Simulation summary

Calculations on ordered Mg0.5Zn0.5S (P-4m2) with LDA yield a calculated smallest valence-to-conduction band gap at the same k-point of 2.585 eV.
With HSE06, we obtain for Ga2Sc3N5 (I4/mmm) (on the lattice of Ga2Al3N5) a calculated smallest valence-to-conduction band gap at the same k-point of 0.965 eV.
With GW (G₀W₀@HSE06), we obtain for CsYHgSe3 (Cmcm) (+1.5% uniaxial strain along [010], other dimensions held) a calculated smallest valence-to-conduction band gap at the same k-point of 2.766 eV. Experiment gives unstrained CsYHgSe3 (Cmcm) a band gap of 2.54 eV (single crystal, (001) face, single-crystal optical absorption).
Calculations on SrH2F4 (Fddd) with DD-RSH-CAM yield a calculated smallest valence-to-conduction band gap at the same k-point of 14.14 eV.
With HSE06, we obtain for NaTaF6 (P42/mcm) (+6.75% shear strain between [001] and [110]) a calculated smallest valence-to-conduction band gap at the same k-point of 8.461 eV, a harmonic mean of the directional hole effective masses of 5.008 m_0, a strain energy of 0.006 meV/atom and a shear stress τ of 0.116 GPa.
Calculations on CsKS (Pnma) with r²SCAN yield a calculated smallest valence-to-conduction band gap at the same k-point of 3.031 eV.
With HSE06+D3, we obtain for C12H18Cd2Cl4N6S2 (P-1) a calculated smallest valence-to-conduction band gap at the same k-point of 4.378 eV.
With HSE06, we obtain for In3Ga5Sb5As3 (Pmm2) (+0.5% biaxial strain in the (100) plane) a calculated smallest valence-to-conduction band gap at the same k-point of 0.243 eV.